Simulation summary

* PbNi3SnS2 (space group R-3m), +2.4% biaxial strain in the (0001) plane: SevenNet-l3i5 (machine-learned potential) mean atomic volume 17.7 A^3/atom
* WSSe, sheet, +1.6% biaxial strain in its plane: DFT (PBEsol) (remark: doubtful) VBM depth below vacuum 5.80 eV
* LiFePO$_4$ (LFP) (space group Fdd2, no. 43), spins ferromagnetic: HSEsol max. atomic spin moment m$_s$ 3.701 μB; vs experimental value: LiFePO4 (olivine, orthorhombic, Pnma): ordered moment 4.09 μB (for Fe, quoted from earlier work)
* Ga2InBN4 (space group Pm): HSE06@PBE computed VBM–CBM gap 2.49 eV
* rock-salt NbC (space group Fm-3m): PET-MAD-S 1.6 (machine-learned potential) mean atomic volume 11.4 A^3/atom; vs experimental value: volume 11.16 Å³/atom (diffraction)
* AlGaAsP (space group Cm, no. 8), +3% uniaxial strain along [100]: LAK directionally averaged hole effective mass (harmonic mean) 0.285 m₀
* T′-La438, +2% biaxial strain in the (001) plane: CHGNet 0.3.0 (machine-learned potential) elastic strain energy 7.120 meV/atom, average in-plane stress (σ$_{xx}$ + σ$_{yy}$)/2 (tensile > 0) 3.905 GPa
* PdPBr (space group P2$_1$2$_1$2$_1$, no. 19), -0.5% biaxial strain in the (100) plane: DFT (PBE) unit-cell edge length a 5.791 Å, b lattice parameter 6.695 Å, c-axis lattice parameter 6.715 Å, ρ 5.544 g cm⁻³, mean nearest-neighbour distance 2.330 Å, minimum first-shell distance around Pd 2.320 Å
* TiSSe, sheet: WC density of states within about 0.2 eV of the Fermi energy 0.254 states/eV per atom
* Sn$_3$N$_4$ (tin nitride) (space group I$\bar{4}$3d, no. 220): r2SCAN meta-GGA (remark: doubtful: it includes the strain energy of another functional's geometry) formation enthalpy 0.22 eV/atom
* Tl$_2$As$_2$TiS$_6$ (space group P$\bar{3}$, no. 147): DFT (PBE) mean atomic volume 25.5 A^3/atom
* SnGe (space group F-43m), +3% biaxial strain in the (001) plane, other dimensions held: PET-OMAD-S (machine-learned potential) elastic strain energy 16.09 meV/atom, average in-plane stress (σ$_{xx}$ + σ$_{yy}$)/2 (tensile > 0) 2.876 GPa
* SnGeO4 (space group Cmmm): DFT-LDA mean atomic volume 10.8 A^3/atom
* W$_2$Se$_3$Te (space group P3m1, no. 156): DFT-LDA electron band mass 0.47 m₀
* AgNa$_4$F$_3$Br$_2$ (space group Immm, no. 71), +1% uniaxial strain along [010]: DFT (PBEsol) computed minimum direct band gap 1.557 eV
* orthorhombic Ba2SiO4 (space group Pnma), at 3 GPa: HSE06@PBE computed minimum direct band gap 6.753 eV
* Nb2ZrC (space group P63/mmc): PET-OMat-S (machine-learned potential) formation enthalpy -0.30 eV/atom
* CsCl-type RuNb: DFT (PBEsol) density of states within about 0.2 eV of the Fermi energy 1.499 states/eV per atom, Fermi-surface average of v$_F$ 3.252 10⁵ m/s
* B2 TiCo (space group Pm$\bar{3}$m, no. 221): SevenNet-l3i5 (machine-learned potential) formation enthalpy -0.44 eV/atom; vs experimental value: formation enthalpy -82.6 kJ/mol (298 K, direct synthesis calorimetry)
* tantalum vanadium oxide TaVO$_4$ (space group Cmmm, no. 65), no spin: DFT (PBE) unit-cell edge length a 6.659 Å, b lattice parameter 6.744 Å, c-axis lattice parameter 2.962 Å, ρ 7.387 g cm⁻³, mean nearest-neighbour distance 1.993 Å
* gallium aluminum phosphide Ga$_2$AlP$_3$ (space group P3m1, no. 156): DFT (PBE) electron band mass 0.37 m₀
* SrCaTi2O6 (space group P4mm): DFT (PBEsol) formation enthalpy -3.25 eV/atom
* Pd$_4$SiGe$_3$ (space group I4mm, no. 107), -0.8% uniaxial strain along [100]: PBE+rVV10L mean atomic volume 15.5 A^3/atom
* B2 ScAl (space group Pm-3m): DFT (PBE) ρ 3.092 g cm⁻³, mean nearest-neighbour distance 2.928 Å, unit-cell edge length a 3.381 Å, mean bond length between the Al site and its 8 nearest neighbours 2.928 Å; vs experimental value: a = 3.45 Å (CsCl type, 298 K)
* LuRbAsI (space group R3m, no. 160), at 2 GPa: PBE0@PBE computed VBM–CBM gap 3.22 eV
* Cd$_2$Mg$_2$S$_3$Se (space group Cmmm, no. 65), +1% biaxial strain in the (010) plane: DFT (PBE) lowest ω$_{opt}$(Γ) (< 0 if imaginary) -55.98 cm^-1
* hafnium platinum selenide HfPt$_3$Se$_8$, two-dimensional structure, +2.4% biaxial strain in its plane: DFT (PBE) electron affinity 4.80 eV
* intermetallic LaPt (space group Cmcm, no. 63): r2SCAN meta-GGA ρ 10.97 g cm⁻³, mean nearest-neighbour distance 3.044 Å, unit-cell edge length a 3.994 Å, b lattice parameter 11.15 Å, c-axis lattice parameter 4.541 Å, mean bond length between the Pt site and its 9 nearest neighbours 3.095 Å; vs experimental value: a = 3.974, b = 11.037, c = 4.558 Å (on the paper's own axes)
* TaRu (space group P4/mmm), started as Cmmm: DFT (PBE) density of states within about 0.2 eV of the Fermi energy 0.998 states/eV per atom, Fermi-surface average of v$_F$ 4.927 10⁵ m/s
* SnSi3O8 (space group P3), at 1.5 GPa: DFT-LDA computed VBM–CBM gap 3.42 eV
* intermetallic Fe$_5$Rh$_4$Ir (space group P4/m, no. 83): MACE-MPA-0 (machine-learned potential) mean atomic volume 13.7 A^3/atom
* cubic STO (space group Pm$\bar{3}$m, no. 221): DFT-LDA mean atomic volume 11.5 A^3/atom; vs experimental value: volume 11.91 Å³/atom (diffraction)